Computed values

[HSE06+D3] Cd3Zn2TeSe4 (Imm2): calculated band gap = 1.3 eV
[AFQMC on cohesion (with the RPA's size correction)] rhombohedral magnesium cyanamide (MgCN2) (R-3m, No. 166): AFQMC cohesive energy = 5.40 eV/atom, ratio of the correlation contribution to the total cohesive energy = 38 %
[r²SCAN] monoclinic Hf3SnO8 (P2, No. 3): density ρ = 8.90 g/cc, formation energy with respect to competing phases = 34 meV per atom, cohesive energy Ec = 7.04 eV/atom
[r²SCAN] orthorhombic TmNiSn (Pnma, No. 62): density ρ = 9.84 g/cc, formation energy with respect to competing phases = -45 meV per atom, electronic DOS g(EF) = 0.48 per eV per atom
[r²SCAN+rVV10] monoclinic MgZn2Te3 (Cc, No. 9): cell volume per atom = 30 Å3/atom
[r²SCAN] antifluorite rubidium telluride (Fm-3m, No. 225): net spin moment = 0.0 μB/atom
[r²SCAN+U] (001) tetragonal Mg14ZnMnO16 surface (P4/mmm, No. 123): surface energy = 1.0 J m-2
[r²SCAN] stannite Cu2ZnSiTe4 (I-42m, No. 121): net spin moment = 0.0 μB/atom
[r²SCAN+rVV10] orthorhombic aluminum thiophosphate (AlPS4) (P222, No. 16): cell volume per atom = 25 Å3/atom [expt.: volume = 23.99 Å³/atom (diffraction)]
[r²SCAN] orthorhombic SmCrS3 (Pnma, No. 62): shear modulus of elasticity = 56 GPa, Young's modulus = 141 GPa
[r²SCAN+U] Co2SiO4 (Pnma): net spin moment = 0.0 μB/atom
[r²SCAN] (01-13) trigonal FeCo4Ni4 surface (P-3m1, No. 164): surface energy = 2.2 J m-2
[the RPA on a reaction (on r²SCAN's orbitals)] Rh5AuGa4 (R-3m), reaction: release_Ga: RPA reaction energy for release of solid Ga = 1.45 eV per Ga atom
[r²SCAN+rVV10] cubic ordered CdSe0.875S0.125 (F-43m, No. 216): bulk modulus B0 = 55 GPa
[HSE] orthorhombic lithium magnesium nitride (LiMgN) (Pnma, No. 62): calculated band gap = 3.5 eV [expt.: LiMgN (alloy, Fm-3m): band gap = 3.3 eV]
[r²SCAN] cubic silicon tetrafluoride (SiF4) (F-43m, No. 216): ΔHf = -3.3 eV/atom
[r²SCAN] rhombohedral Bi3ScO6 (R-3, No. 148): shear modulus of elasticity = 44 GPa, Young's modulus = 113 GPa
[r²SCAN] orthorhombic NiSnSb (Pmn21, No. 31): calculated band gap = 0.0 eV
[r²SCAN] rhombohedral Ce3Fe2Ni7 (R-3m, No. 166): net spin moment = 0.4 μB/atom
[r²SCAN] monoclinic Zr4Co2In5 (P2/m, No. 10): cell volume per atom = 20 Å3/atom
[HSE] monoclinic La2ZnPdO6 (P21/c, No. 14): calculated Eg^dir = 2.95 eV
[r²SCAN+rVV10] CuGa2AsS2 (I-4m2): shear modulus of elasticity = 41 GPa, Young's modulus = 105 GPa
[HSE] monoclinic strontium yttrium tantalate (Sr2YTaO6) (P21/c, No. 14): calculated Eg^dir = 5.53 eV [expt.: band gap = 4.7 eV (powder, diffuse reflectance)]
[r²SCAN+U] monoclinic KCaCuMg2V3O12 (C2/c, No. 15): density ρ = 3.45 g/cc